First-principles data

formula, space group, case, expt., method, remark, result
Zn₅S₂SeTe₂(112̄0) surface, #160, 6.0 Å thick film, -, N12, -, calculated band gap 2.20 eV
Ti₄Fe₄CoIr₃In₄, #215, -, -, SevenNet-0 (machine-learned potential), -, volume 15.0 Å³/atom
rock-salt HfN, Fm-3m, -, volume = 11.53 Å³/atom (diffraction), MACE-MPA-0 (machine-learned potential), -, volume 11.6 Å³/atom
Sr3InO, Pm-3m, "neutral O vacancy, 40-atom cell", -, HSE12s, -, density of states within about 0.4 eV of the Fermi level 0.588 states/eV per atom
CrRuIrGa, F-43m, "(110) surface, 10.5 Å film", -, DFT-LDA, not the ground state; doubtful: it includes the strain energy of another functional's geometry, surface energy 2.54 J/m2
Zr₂MoGe₆(001) surface, #21, 6.9 Å thick film, -, r2SCAN+SOC, doubtful, density of states within about 0.2 eV of the Fermi level 0.590 states/eV per atom
Sc₂ZnAl₂, #127, -, -, HSE12s, doubtful, density of states within about 0.2 eV of the Fermi level 0.297 states/eV per atom
Pt₅AgSi, #123, -, -, HSE06 hybrid DFT, -, density of states within about 0.4 eV of the Fermi level 0.543 states/eV per atom